First-principles data

compound  space group  expt.  theory  remark  highest zone-center phonon [cm⁻¹]
SrLaGaO4  I4mm  SrLaGaO4 (alloy, I4/mmm): highest zone-centre phonon 663.2 cm⁻¹ (300 K, infrared reflectance fit)  r2SCAN  without LO-TO splitting  653
CaPbF6  Fm-3m  -  r2SCAN  has imaginary modes; without LO-TO splitting  580
Sr2PdHfO6  P2_1/c  -  r2SCAN  without LO-TO splitting  784
La2CoPtO6  P2_1/c  -  r2SCAN+U  without LO-TO splitting  616
chalcanthite (CuSO4·5H2O)  -  -  r2SCAN+rVV10  has imaginary modes; without LO-TO splitting  3600
AmOI  P4/nmm  -  r2SCAN+rVV10  without LO-TO splitting  416
BaLa2F8  C2/m  -  r2SCAN  without LO-TO splitting  407
SrCa2BN3  P4/mmm  -  r2SCAN  without LO-TO splitting  1706
JDF-L1 (Na2TiSi4O11·2H2O)  -  -  r2SCAN  without LO-TO splitting  3589
Ca3Cu3(PO4)4  P21/c  -  r2SCAN  without LO-TO splitting  1162
C4H20MnN2O10S2  P-1  -  r2SCAN+U+rVV10  without LO-TO splitting  3459
ordered GaAs0.75P0.25  P-43m  -  r2SCAN  without LO-TO splitting  342
Ag2CrF8  P-1  -  r2SCAN  has imaginary modes; without LO-TO splitting  634
Ag3O  P-31m  -  r2SCAN  without LO-TO splitting  350
westerveldite (FeAs)  -  -  r2SCAN  without LO-TO splitting  309
Co2FeSnO6  R3  -  r2SCAN+U  without LO-TO splitting  666
NbVO4  P2/c  -  r2SCAN+U  without LO-TO splitting  805
Lu2Mo4O15  P2_1/c  -  r2SCAN  without LO-TO splitting  988
PbNiF6  R-3  -  r2SCAN+U  without LO-TO splitting  535
GaAl3O6  P-1  -  r2SCAN  without LO-TO splitting  821
Mn2ZrWO8  Cmmm  -  r2SCAN+U  without LO-TO splitting  815
SrInF5  C2/c  -  r2SCAN  without LO-TO splitting  559
CdS2O7  P2_1/c  -  r2SCAN  without LO-TO splitting  1320
LiMg4Ru2H13  P6_3/mmc  -  r2SCAN  has imaginary modes; without LO-TO splitting  2020
PrAsO4  I41/a  -  r2SCAN  without LO-TO splitting  834
CrCl3  C2/m  -  r2SCAN+U+rVV10  without LO-TO splitting  378
Cs2V4O9  P42/m  -  r2SCAN+U  without LO-TO splitting  1022
MgGa2Te4  I-4  -  r2SCAN+rVV10  without LO-TO splitting  260
Cu2Al6O5(BO3)4  Cm  -  r2SCAN  without LO-TO splitting  1410
Ga2Hf5N3  R-3m  -  r2SCAN  without LO-TO splitting  541
SmIr2Si2  I4/mmm  -  r2SCAN  without LO-TO splitting  454
spinel CdSc2Se4  -  -  r2SCAN+rVV10  without LO-TO splitting  304